Calculations on Hg7CaTl24Br40 (I-4m2) with HSEsol yield a volume of 31.8 Å3/atom. With DFT (r2SCAN), we obtain for Sc17B36Sb (10-14) (R-3m) an E_surf of 2.70 J/m^2. With DFT (r2SCAN), we obtain for AlV72Ge23N24 (Fmm2) a calculated energy gap of 0.00 eV. Calculations on AlSc15Mg8O32 (R-3m) with r2SCAN0 yield a magnetic moment per atom of 0.00 Bohr magnetons per atom. With DFT (r2SCAN), we obtain for Ta2TiB2 (211) (P4/mbm) a workfunction of 3.95 eV. Calculations on V7RhAg8F48 (R-3) with r2SCANh yield a calculated energy gap of 0.79 eV. Calculations on the (11-22) surface of Li5MgPb3 (P63/mcm) with DFT (r2SCAN) yield a workfunction of 3.57 eV. Calculations on CdAg2GeTeSe3 (111) (Cm) with r2SCAN+rVV10 yield an E_surf of 0.42 J/m^2. Calculations on the (210) surface of Mo2IrB2 (Pnnm) with DFT (r2SCAN) yield a workfunction of 4.34 eV. Calculations on Ti2SiAs3 (001) (P-4m2) with DFT (r2SCAN) yield a meta-GGA (r2SCAN) adsorption energy for *H of -0.45 eV, a r2SCAN-calculated adsorption energy E_ads for OH of 0.02 eV and a r2SCAN adsorption energy of H relative to that of OH of -0.47 eV. Calculations on ZnTa2C (0001) (P6_3/mmc) (slab: large) with RPBE yield a RPBE adsorption energy of H of -1.08 eV, a RPBE adsorption energy of N of -2.12 eV and a RPBE adsorption energy of H relative to that of N of 1.037 eV. With DFT (r2SCAN), we obtain for grossite (Al4CaO7) a high-frequency dielectric constant ε_∞ (r2SCAN) of 2.68. As measured, AlYbO3 (Pnma) has a saturation moment per atom of 0.76 μB (2 K, angle-dependent magnetisation at 5 T). With DFT (r2SCAN), we obtain for AlYbO3 perovskite (remark: the magnetic order is undecided) a magnetic moment per atom of 0.20 Bohr magnetons per atom. In experiments on Nb2MgO6 (Pbcn), the optical gap is 4.2 eV (single crystal, 15 K, optical absorption edge). Calculations on columbite-type Nb2MgO6 (start: r²SCAN) with G0W0@r2SCAN yield a minimum over k of E_c(k) − E_v(k) in r2SCAN-based G0W0 of 5.69 eV and a ΔE_g (direct minus fundamental, G0W0 from r²SCAN) of 0.00 eV. With hybrid DFT (HSE06), we obtain for Sc3GaO6 (Ia-3) a formation energy per atom of -3.25 eV per atom. Calculations on HgMg3Te4 (I-42m) with hybrid DFT (HSE06) yield a calculated min. direct gap of 2.28 eV and a calculated band gap in the presence of spin-orbit coupling of 2.00 eV. Calculations on MnNaSi2O6 (C2/c) with r2SCAN+U yield a B_0 of 129 GPa. With DFT (r2SCAN), we obtain for Co4FeThSi3 (P4/mmm) a maximum atomic magnetic moment μ_max of 2.89 μB, a magnetization of 0.00 T, a magnitude of the spin polarisation P at the Fermi energy of 0.00 % and an energy of the lowest non-ferromagnetic order relative to the ferromagnetic state of -11 meV per magnetic atom. Calculations on tapiolite Ta2FeO6 (100) with RPBE (remark: on (100), next to Fe) yield an E_a(N2(g) dissociative adsorption, RPBE) of 5.35 eV and a RPBE energy of the N2 dissociation transition state relative to the gas-phase molecule and clean surface of 5.354 eV. With DFT (r2SCAN), we obtain for WNbO5 (P-1) a crystal density of 6.89 g/cm³, an energy relative to the most stable decomposition products of 87 meV per atom and a cohesion energy of 6.57 eV per atom. Calculations on WTa8 (I4/mmm) with r2SCAN+rVV10 yield a formation energy per atom of -0.02 eV per atom. Calculations on Hf3ScN (221) (Pm-3m) with DFT (r2SCAN) yield an E_surf of 1.95 J/m^2. Calculations on LiCa3Sn3 (C2/m) with r2SCAN+rVV10 yield a crystal density of 4.12 g/cm³, an energy relative to the most stable decomposition products of -1 meV per atom, a cohesion energy of 3.39 eV per atom and a N(E_F) of 0.26 per eV per atom. Calculations on FeCoNi3 (Cmcm) with DFT (r2SCAN) yield a B_0 of 212 GPa. Calculations on the helium interstitial (He_i) in AlIn7P8 (F-43m) with DFT (r2SCAN) yield a binding energy (BE) of one additional He atom of -0.65 eV, a relaxation volume of one He interstitial of 3.3 Å³ and a net spin moment change of the simulation cell after inserting one helium atom of 0.00 μB. Calculations on NiFe5 (Cmmm) with DFT (r2SCAN) yield a volume of 11.6 Å3/atom. Calculations on matlockite-type BaClF with TDDFT on the F centre (PBE0, in an embedded cluster) yield an average TD-DFT excitation energy of the F-center absorption band of 2.77 eV, a lowest F-center absorption energy (TDDFT) of 2.59 eV and a F-center band splitting (TDDFT) of 0.55 eV. Calculations on CoLi4SbO6 (001) (C2) (on: cation) with r2SCAN+U yield an energy of adsorption of H2O at a metal or metalloid ion site of -1.10 eV and an energy of adsorption of NH3 at a metal or metalloid ion site of -0.68 eV. Calculations on Co5Fe3 (Cmmm) with DFT (r2SCAN) yield a B_0 of 200 GPa. With DFT (r2SCAN), we obtain for MoYN2 (Pnma) a crystal density of 7.37 g/cm³, an energy relative to the most stable decomposition products of -60 meV per atom, a cohesion energy of 6.14 eV per atom and a N(E_F) of 0.08 per eV per atom. With r2SCAN+D4, we obtain for SbAsSe3 (010) (P2_1/c) an E_surf of 0.16 J/m^2. Calculations on Tb5SiSe5 (20-1) (C2/m) with r2SCAN+rVV10 yield an E_surf of 0.79 J/m^2.